| Compound | Symmetry | Theory | Volume [Å³/atom] | measured |
|---|---|---|---|---|
| AlSbO4 | Cmmm | HSE | 10 | - |
| Au4TlPbSb2 | Pm | r²SCAN | 26 | - |
| ζ-V2O5 | C2/m | r²SCAN+rVV10 | 12 | V2O5 (Pmmn): volume = 12.91 Å³/atom (diffraction) |
| ZrNbI4 | Cm | PBE+D3 | 30 | - |
| Bi2In2Te2Se3 | R-3m | r²SCAN+rVV10 | 32 | - |
| YCuTe2 | P3m1 | r²SCAN | 28 | - |
| SrTa2O6 | P-31m | r²SCAN+rVV10 | 14 | SrTa2O6 (Pnma): volume = 13.12 Å³/atom (diffraction) |
| Ti9In3H2 | R3m | r²SCAN | 16 | - |
| K3BaMgAu | P4/nmm | r²SCAN | 53 | - |
| YbRhIn5 | P4/mmm | r²SCAN | 23 | volume = 22.45 Å³/atom (diffraction) |
| AcTeSe | P4/nmm | r²SCAN+rVV10 | 31 | - |
| K2Na(IO3)3 | P3c1 | r²SCAN | 17 | - |
| Ag3PO4 | P-43n | r²SCAN | 14 | volume = 13.68 Å³/atom (diffraction) |
| La3InO6 | Cmc21 | r²SCAN | 16 | - |
| Rb2Mg4P3 | P-3m1 | r²SCAN | 30 | - |
| wurtzite CuI | P63mc | HSE | 28 | volume = 28.51 Å³/atom (diffraction) |
| LaCuBi2 | I4/mmm | r²SCAN+rVV10 | 26 | - |
| KTa(BO3)2 | R-3 | r²SCAN | 13 | - |
| CsTlSeS2 | Cc | r²SCAN+rVV10 | 30 | - |
| BaHgTiSe4 | Ama2 | r²SCAN | 30 | - |
| Ba2CaF6 | P-3m1 | r²SCAN | 18 | - |
| Pb3Sb2 | R-3m | r²SCAN+rVV10 | 32 | - |
| lautite (CuAsS) | Pnma | r²SCAN+rVV10 | 19 | volume = 19.35 Å³/atom (298 K, diffraction) |
| Sr2AgPI2 | P-3m1 | r²SCAN+rVV10 | 33 | - |
| La4O4TeS | P4/mmm | r²SCAN+rVV10 | 21 | - |
| SrPtI6 | C2/c | r²SCAN+rVV10 | 37 | - |
| TaMoS4 | R3m | r²SCAN+rVV10 | 19 | - |
| LiSbS2 | Fdd2 | r²SCAN | 21 | - |
| Ti2TaRe | I4/mmm | r²SCAN | 16 | - |
| SrZnSb2 | P4/nmm | r²SCAN | 28 | SrZnSb2 (Pnma): volume = 28.08 Å³/atom (diffraction) |
| Zr6PtBi2 | P-62m | r²SCAN | 23 | - |
| tetragonal CaWO4 | - | r²SCAN | 13 | volume = 13.02 Å³/atom (298 K, diffraction) |